Calculated properties

ordered Sr0.25Ca0.75Bi (Pm-3m) was studied in r2SCAN, where its mean atomic volume equals 36.0 Å^3/atom.

Within r2SCAN+D4, NO2 (P63mc) is found to have a mean atomic volume of 12.9 Å^3/atom. When NO2 (P21/c) is measured, the volume is 13.54 Å³/atom (228 K, diffraction).

In2Ga3Se3 (P-3) was studied in r2SCAN+rVV10, where its mean atomic volume equals 25.8 Å^3/atom.

Within PBEsol, Cu3Sb (Cmcm) is found to have a mean atomic volume of 14.6 Å^3/atom.

Within r2SCAN, Ti3In4 (I4/mmm) is found to have a mean atomic volume of 19.9 Å^3/atom.

Within r2SCAN, AgScS2 (R-3m) is found to have a mean atomic volume of 19.4 Å^3/atom.

Within HSE06, KF3 (I4/mcm) is found to have a mean atomic volume of 16.5 Å^3/atom.

TaSeS (P6_3mc) was studied in r2SCAN, where its mean atomic volume equals 21.9 Å^3/atom.

Rb2IrAs2 (Amm2) was studied in r2SCAN, where its mean atomic volume equals 30.0 Å^3/atom.

Within r2SCAN, RaBaAu (R3m) is found to have a mean atomic volume of 52.3 Å^3/atom.

K3Sc2V3O12 (Ia-3d) was studied in r2SCAN, where its mean atomic volume equals 13.8 Å^3/atom.

Ba2TiO4 (Cmcm) was studied in r2SCAN+rVV10, where its mean atomic volume equals 15.2 Å^3/atom. As measured, Ba2TiO4 (P21/c) has a volume of 17.65 Å³/atom (diffraction).

AgCdSb (F-43m) was studied in r2SCAN+rVV10, where its mean atomic volume equals 23.7 Å^3/atom.

Within r2SCAN, Pd5Ga3 (Pbam) is found to have a mean atomic volume of 14.6 Å^3/atom. When it is measured, the volume is 14.35 Å³/atom (diffraction).

AcMgBiAs (I4/mmm) was studied in r2SCAN+rVV10, where its mean atomic volume equals 28.2 Å^3/atom.

Zn7Au2S8 (F-43m) was studied in r2SCAN, where its mean atomic volume equals 20.2 Å^3/atom.

Within r2SCAN+rVV10, LaSbF6 (Amm2) is found to have a mean atomic volume of 13.6 Å^3/atom.

gamma-InSe (R3m) was studied in optB86b-vdW, where its mean atomic volume equals 29.7 Å^3/atom.

Ag5PS4Cl2 (Amm2) was studied in r2SCAN+rVV10, where its mean atomic volume equals 21.0 Å^3/atom. In the lab, it shows a volume of 21.53 Å³/atom (diffraction).

Hg2WTe2O8 (P-1) was studied in HSE06, where its mean atomic volume equals 20.5 Å^3/atom.

Within r2SCAN, AgO (Fm-3m) is found to have a mean atomic volume of 12.3 Å^3/atom. In experiments on AgO (C2/c), the volume is 13.31 Å³/atom (diffraction).

Sn3W8Se19 (P3) was studied in r2SCAN, where its mean atomic volume equals 24.9 Å^3/atom.

Within r2SCAN+U, Sr2CoNbO6 (Fm-3m) is found to have a mean atomic volume of 11.7 Å^3/atom.

KLiHfS3 (Cmcm) was studied in r2SCAN+rVV10, where its mean atomic volume equals 21.2 Å^3/atom.

AlPO4 (C222_1) was studied in r2SCAN+rVV10, where its mean atomic volume equals 13.7 Å^3/atom. In experiments on AlPO4 (P3221), the volume is 12.88 Å³/atom (298 K, diffraction).

Th3PdBe2Al3 (P-62m) was studied in r2SCAN, where its mean atomic volume equals 20.4 Å^3/atom.

CdP4 (P2_1/c) was studied in HSE06, where its mean atomic volume equals 20.7 Å^3/atom. In the lab, it shows a volume of 20.67 Å³/atom (diffraction).

Y3BiO4Cl4 (Pmm2) was studied in r2SCAN+rVV10, where its mean atomic volume equals 17.2 Å^3/atom.

Within r2SCAN, Zr3F11 (C2) is found to have a mean atomic volume of 13.1 Å^3/atom.

Sc2TcZn (P4/mmm) was studied in r2SCAN, where its mean atomic volume equals 17.8 Å^3/atom.

Within r2SCANh, VReO6 (P1) is found to have a mean atomic volume of 13.0 Å^3/atom.

NaHS (R3m) was studied in r2SCAN+rVV10, where its mean atomic volume equals 16.6 Å^3/atom.